Computed values

tetragonal ZrO₂ was studied in PBEsol, where its m_e* equals 0.76 mₑ.
Within GLLB-SC, wurtzite ZnS (P63mc) is found to have a m_e* of 0.21 mₑ. In experiments on ZnS (P63mc), the electron mass is 0.28 m_e (experimental value quoted from Madelung's 1992 compilation).
Within PBEsol, TiSiC₂ (P-4m2, #115) is found to have a m_e* of 0.50 mₑ.
AlScN₂ (P-4m2, #115) (+1.5% (100) biaxial strain, out-of-plane dimension fixed) was studied in PBE, where its m_e* equals 0.67 mₑ.
RbICl₂ (R-3m, #166) (same cell size and shape as CsICl₂) was studied in TPSS, where its m_e* equals 1.12 mₑ.
InGaN₂ (I-42d, #122) was studied in r2SCAN, where its m_e* equals 0.09 mₑ.
Within r2SCAN, wurtzite BP (P63mc) is found to have a m_e* of 0.34 mₑ. As measured, BP (zincblende, F-43m) has an electron mass of 0.67 m_e (300 K).
MgZnSe2 (P3m1) (-1.5% biaxial strain in the (0001) plane, other dimensions held) was studied in PBE, where its m_e* equals 0.14 mₑ.
Within GLLB-SC, HfSiO4 (I41/amd) (at 3 GPa) (remark: doubtful) is found to have a m_e* of 2.21 mₑ.
Rb2HgO2 (I4/mmm) (on the lattice of Cs2HgO2) was studied in GLLB-SC, where its m_e* equals 0.92 mₑ.
Within AM05, Na3AgBr4 (Pm-3m) is found to have a m_e* of 0.26 mₑ.
B₄PN₃ (P-43m, #215) was studied in PBEsol, where its m_e* equals 0.35 mₑ.